Computed values

r2SCAN+D3(BJ)-ATM gives Y2O (space group #70) an average volume per atom of 20 Å³ per atom.
r2SCAN gives AgNi7 (space group #225) (using the Pd7Ag cell parameters) (remark: doubtful) a DOS within ~0.2 eV of EF of 1.496 states/eV per atom.
vdW-DF-cx gives 3R-WSe2 (space group R3m) an average volume per atom of 20 Å³ per atom. Measurements on WSe2 (P63/mmc) find a volume of 20.26 Å³/atom (diffraction).
r2SCAN predicts that VS (space group Pnma) (-0.5% biaxial strain in the (001) plane) (remark: without LO-TO splitting) has a maximum zone-center phonon frequency (no LO-TO splitting) of 408 cm^-1.
LDA gives RuNiZnCa2 (space group #8) a DOS within ~0.4 eV of EF of 0.746 states/eV per atom, a spin polarization around the Fermi energy of -3.59 % and a highest spin magnetic moment among all atomic sites of 0.219 μ_B.
HSE06 predicts that AgNi2Ge (space group #123) (remark: doubtful: it relaxed to a cell whose proportions differ from the given one's by over 8%; without LO-TO splitting) has a maximum zone-center phonon frequency (no LO-TO splitting) of 271 cm^-1.
LDA gives AlNiAs (space group #216) a second-order elastic constant C44 of 56.88 GPa, a Poisson's ratio (Hill) of 0.352, a vL (polycrystal) of 5.654 km/s, a transverse wave speed cT in a polycrystalline solid of 2.702 km/s and a Debye temperature derived from elastic moduli of 372.8 K.
SOGGA gives Mo3NbTi2 (space group #6) an average volume per atom of 16 Å³ per atom.
r2SCAN predicts that Au2YSi2 (space group #139) (strained +2.25% in shear between [110] and [001]) has a frequency of the lowest Γ-point optical mode (negative values denote imaginary frequencies) of 44.76 cm^-1.
PBEsol gives TlAgTe (space group #62) an average volume per atom of 27 Å³ per atom. When it is measured, the volume is 27.63 Å³/atom (diffraction).
PBEsol predicts that NbGe2 (space group I4/mmm) has a directionally averaged resistivity–mean free path product of 13.88 10⁻¹⁶ Ω m², an ab-plane ρ × λ of 12.59 10⁻¹⁶ Ω m², a ρλ product along [001] of 17.47 10⁻¹⁶ Ω m², a Poisson's ratio (Hill) of 0.184, a vL (polycrystal) of 6.234 km/s and a transverse wave speed cT in a polycrystalline solid of 3.880 km/s.
PET-MAD-S 1.6 (machine-learned potential) predicts that RaRbF6 (space group #200) has a second-order elastic constant C11 of 34.52 GPa, a second-order elastic constant C12 of 42.64 GPa and a second-order elastic constant C44 of 29.86 GPa.